[DFT-r2SCAN] AuB7C32Cu8N32 (P-42m, No. 111): average volume per atom = 15.8 Å³ per atom
[RPA, on RPBE's structures] AsRh2 (Fm-3m, No. 225), (110) facet, sites: 2: RPA adsorption energy of CO = -1.34 eV
[DFT-r2SCAN] AgAs2Nd (P4/nmm, No. 129) (remark: 4f moments left out): net spin moment = 0.00 μ_B/atom
[DFT-r2SCAN] Ga2Ni2Sr (Fddd, No. 70): average volume per atom = 18.6 Å³ per atom
[r²SCAN+rVV10] Cu2PSe3 (Pnnm, No. 58): D_calc = 5.23 g/cm^3, energy above the convex hull of competing phases = 14 meV atom⁻¹, E_coh per atom = 3.49 eV per atom
[DFT-HSE06] Mg2O5W (Cmcm, No. 63): Nv*K* (electrons, HSE06) = 1.1, effective mass m* of electrons along the axis of smallest mass from the HSE06 hybrid functional = 0.83 m₀, HSE06 conduction-band effective mass in the heavy-mass direction = 2.48 m₀, minimum same-k energy spacing from the lowest conduction band to the next near the conduction band minimum in HSE06 = 0.11 eV, assured Fermi surface complexity factor for electrons from HSE06 = 1.1, assured HSE06 electron DOS effective mass = 1.54 m₀
[DFT-r2SCAN] Sn2Ta (Fddd, No. 70), (111) facet: surface energy = 1.22 J/m^2
[DFT-r2SCAN] GdCoSi2 (Cmcm): D_calc = 6.92 g/cm^3, energy above the convex hull of competing phases = -6 meV atom⁻¹, E_coh per atom = 5.24 eV per atom, electronic DOS g(EF) = 0.42 per eV per atom
[DFT-r2SCAN] CdGd3O (Pm-3m, No. 221): elongation of the equilibrium crystal shape = 1, equilibrium morphology flatness = 1, mean surface energy of the equilibrium morphology = 1.015 J/m^2, formation energy E_f of 5 nm NPs = -1.191 eV per atom, ECS sphericity = 0.96
[DFT-r2SCAN] Hf2N3Y2 (C2/m, No. 12): D_calc = 9.04 g/cm^3, energy above the convex hull of competing phases = 43 meV atom⁻¹, E_coh per atom = 6.75 eV per atom, electronic DOS g(EF) = 0.29 per eV per atom
[DFT-HSE06] hexagonal GdInO3: average volume per atom = 14.4 Å³ per atom; vs lab value: volume = 14.27 Å³/atom (273 K, diffraction)
[an optimally tuned hybrid] Al2Ca4O11Si2 (C2, No. 5): theoretical band gap = 8.01 eV
[DFT-r2SCAN] Au3Ca4Ga (Pmm2, No. 25): average volume per atom = 25.3 Å³ per atom
[the study of a defect in DD-RSH-CAM (with r²SCAN+rVV10's lattice and size correction)] OS8 (Pca21, No. 29), potassium at an interstitial site: donor ionisation energy EC − ED calculated with DD-RSH-CAM = 1.36 eV, acceptor charge transition level (CTL) of the defect above EV in DD-RSH-CAM = 3.26 eV, distance of the deepest charge transition level from the closer band edge, calculated with DD-RSH-CAM = 1.36 eV
[GW (G₀W₀@r²SCAN)] BiIrS (P213, No. 198), start: r²SCAN: theoretical band gap = 1.28 eV
[the study of doping limits (r²SCAN, against HSE06's band edges)] HfO5Te (C2/c, No. 15): n-type dopability limit below the conduction-band minimum (CBM) = 1.03 eV, Fermi-level limit for hole doping, measured upward from the top of the valence band = 0.72 eV